Simulation summary

| compound | space group | system | theory | remark | formation enthalpy [eV/atom] | experiment |
|---|---|---|---|---|---|---|
| Y2Pd3ZnSi4 | P-4m2 | - | r²SCAN+D3(BJ) | - | -0.9 | - |
| TiSi2 | Cmmm | - | DFT (r2SCAN) | doubtful: it includes the strain energy of another functional's geometry | -0.4 | TiSi2 (Fddd): formation enthalpy -170.9 kJ/mol (powder, high-temperature calorimetry) |
| ZrMoSi2C4 | P3m1 | ordering with P3m1 symmetry, 30% of pairs unlike | AM05 | doubtful: it includes the strain energy of another functional's geometry | 0.2 | - |
| Pd6NiAl | P4/mmm | - | DFT-PBEsol | - | -0.3 | - |
| InIrF6 | R-3 | - | mBEEF | - | -2.0 | - |
| Ca3MgC6 | Pm | - | optB88-vdW | doubtful: it includes the strain energy of another functional's geometry | -0.2 | - |
| NiAgAu2In2 | P3m1 | - | DFT-PBEsol | - | -0.1 | - |
| HfZr2PtSe8 | C2/m | - | r²SCAN+D3(BJ) | - | -1.2 | - |
| Cu3Au2AgPb2 | Amm2 | - | DFT-PBEsol | - | 0.1 | - |
| MnFeCo3Ni2Pd | C2/m | - | DFT-PBEsol | - | 0.0 | - |
| Y2Sc2BiS3 | Cmmm | - | DFT-PBEsol | - | -1.7 | - |
| Al2In4N3As3 | Amm2 | - | HSE06+D3(BJ) | doubtful: it includes the strain energy of another functional's geometry | 0.1 | - |